Ba4SbAs (space group Cmcm) by HSE06 => calculated band gap 0.0 eV
ordered Mg₀.₄Zn₀.₆S₀.₈Te₀.₂ (space group R3m), (0001) in-plane biaxial strain of -1.5% by GW (G0W0 from r2SCAN) => calculated band gap 1.6 eV
ordered In₀.₅Ga₀.₅N (space group P4̄m2), (100) in-plane biaxial strain of -1% by HSE06 => calculated band gap 1.4 eV [expt.: In0.5Ga0.5N (alloy, wurtzite, P63mc): band gap = 1.75 eV (film, 295 K, optical absorption)]
MgPd₅Se (space group P4/mmm), keeping the MgPd₅Te lattice by HSE06 => calculated band gap 0.0 eV
BSF (space group P2₁/m) by DD-PBE0 => calculated band gap 5.5 eV
Ta2Pb (space group I4/mmm), -2.4% biaxial strain in the (110) plane by M06-SX => calculated band gap 0.0 eV
ordered SrZr₀.₅Ti₀.₅O₃ (space group Pm) by r2SCANh => calculated band gap 5.1 eV
perovskite-type RbTaO₃ by r2SCAN50 => calculated band gap 6.6 eV
Sn₂O₃ (space group P2₁/c), (001) in-plane biaxial strain of -2.25% by HSE06 => calculated band gap 2.2 eV
Pb₇Se₄Te₃ (space group R3m) by HISS => calculated band gap 1.0 eV
Ca₂Co₄B₄ON (space group Cmmm), uniaxial strain ε = -1.2% along [100] by r²SCAN => calculated band gap 0.0 eV
zinc-blende GaAs (space group F4̄3m), strained +2.25% in shear between [110] and [001] by r²SCAN => calculated band gap 0.8 eV [expt.: unstrained GaAs (F-43m): band gap = 1.43 eV (bulk)]
SrNiF₆ (space group R3̄m), P = 16 GPa by rSCAN => calculated band gap 1.8 eV
ordered Hg₀.₄Cd₀.₆S (space group R3m) by optB86b-vdW => calculated band gap 0.2 eV
BeHF (space group I212121), -3% biaxial strain in the (100) plane, other dimensions held by HSE06 => calculated band gap 8.2 eV
ordered In₀.₁₂₅Ga₀.₃₇₅Al₀.₅Sb (space group R3m) by HISS => calculated band gap 1.2 eV